1. Tl6SeI4 in P4/mnc: PBE V/N 41.5 Å³/atom; vs measured: volume = 37.04 Å³/atom (diffraction)
2. PdK2Se10 in Pbam: vdW-DF2 V/N 32.9 Å³/atom
3. rock-salt CsF in Fm-3m: optB86b-vdW V/N 26.8 Å³/atom; vs measured: volume = 27.11 Å³/atom (diffraction)
4. cubanite (CuFe2S3) in Pnma: PBE V/N 18.1 Å³/atom; vs measured: volume = 18.58 Å³/atom (diffraction)
5. pyrite-type MnTe2 in Pa-3: vdW-DF2 V/N 30.4 Å³/atom; vs measured: volume = 27.89 Å³/atom (diffraction)
6. L21 GaHfNi2: MS2 V/N 13.4 Å³/atom; vs measured: volume = 13.81 Å³/atom (diffraction)
7. delta-TaN: PET-MAD (a learned potential that was trained on r²SCAN), at its own relaxed structure and not DFT's V/N 10.6 Å³/atom; vs measured: TaN (P6/mmm): volume = 11.31 Å³/atom (diffraction)
8. YbP in Fm-3m: PBEsol V/N 21.0 Å³/atom; vs measured: volume = 21.39 Å³/atom (diffraction)